Simulation summary

Compound; Space group; System; Method; Remark; Mean atomic volume [Å^3/atom]; experiment
1T-TiSe2; No. 164; ε_biax = -1% in the (0001) plane; vdW-DF-cx; -; 21.3; unstrained TiSe2 (P-3m1): volume = 21.80 Å³/atom (diffraction)
Pd2Ni2SiGe3; Pm; -1.5% uniaxial strain along [100]; r2SCAN meta-GGA; -; 14.4; -
SnGeBi2Te5; R3m; -; rev-vdW-DF2; -; 33.2; -
ordered KBr0.5I0.5; No. 123; -; PET-MAD-S 1.6 (machine-learned potential); -; 35.7; -
HfSiGe2; No. 6; -; PET-OMat-S (machine-learned potential); doubtful; 21.0; -
Pd2NiCu2; No. 123; -; DFT (PBE); -; 13.2; -
4H-SiC; P63mc; -1.2% biaxial strain in the (0001) plane; EDIP (force field); -; 10.2; unstrained SiC (R3m): volume = 10.33 Å³/atom (diffraction)
CuCNSe; No. 160; -; MACE-MPA-0 (machine-learned potential); -; 19.8; -
LiV3Fe2O8; No. 160; -; PBE+U; -; 11.0; -
MnS; No. 194; at a pressure of 2.5 GPa; DFT (PBEsol); -; 13.0; MnS (F-43m) at ambient pressure: volume = 21.95 Å³/atom (diffraction)
WRe; No. 221; -; SCAN; -; 15.1; -
ordered Hf0.25Ti0.75O2; No. 10; ε_biax = -1% in the (001) plane; DFT (PBE); -; 11.1; -
TaIrO4; Cmmm; -; DFT (PBE); -; 11.6; -
NbWMo2S8; No. 25; -1% axial strain in the [010] direction; rev-vdW-DF2; -; 18.0; -
zircon (ZrSiO4); -; ε_biax = +0.5% in the (100) plane; r2SCAN meta-GGA; -; 11.0; unstrained ZrSiO4 (I41/amd): volume = 10.86 Å³/atom (diffraction)
RbPbI2Br; P4/mmm; at 1.5 GPa; r2SCAN meta-GGA; -; 44.3; -
AgCuAl3; Cm; +0.8% uniaxial strain along [100]; EAM (force field); doubtful: it relaxed to a cell whose proportions differ from the given one's by over 8%; 15.9; -
Zr2CN; No. 166; -; DFT (PBEsol); -; 12.3; -
In2Fe2CSe; No. 99; ε_biax = +1.6% in the (001) plane; PET-OMat-S (machine-learned potential); -; 18.5; -
Ba2CaIrO6; Fm-3m; -; DFT (PBE); -; 15.2; volume = 14.63 Å³/atom (298 K, diffraction)
rock-salt HfC; -; -; DFT (PBEsol); -; 12.3; -
MnFeCo2; No. 99; -0.5% axial strain in the [100] direction; PET-OMat-S (machine-learned potential); -; 10.4; -
Pt2Ge; No. 62; -; DFT (PBE); -; 16.0; -
PbZn4Se5; No. 44; -; MACE-MPA-0 (machine-learned potential); -; 26.4; -
Mg2CdZn5Se8; R3m; -; DFT (PBEsol); -; 24.5; -
ordered Sn0.75Si0.25O2; No. 148; ε_biax = +0.5% in the (0001) plane; optB88-vdW; -; 10.7; -
Fe2CoPd3Ni2; No. 47; ε_biax = +3% in the (100) plane; EAM (force field); -; 12.9; -
ScVSe2Te2; P-6m2; -; PBE+D3(BJ); -; 23.7; -
cubic K2SiF6; -; +1.6% axial strain in the [001] direction; PET-OMat-S (machine-learned potential); -; 15.7; unstrained K2SiF6 (Fm-3m): volume = 14.99 Å³/atom (diffraction)
ordered Hf1.5Ti1.5C2; No. 156; at a pressure of 16 GPa; r2SCAN meta-GGA; -; 12.7; -
TaVC2; No. 123; at a pressure of 5 GPa; PET-OMat-S (machine-learned potential); -; 10.1; -
AlB2-type VB2; P6/mmm; +1.6% uniaxial strain along [1-100]; DFT (PBEsol); -; 7.7; unstrained VB2 (P6/mmm): volume = 7.82 Å³/atom (diffraction)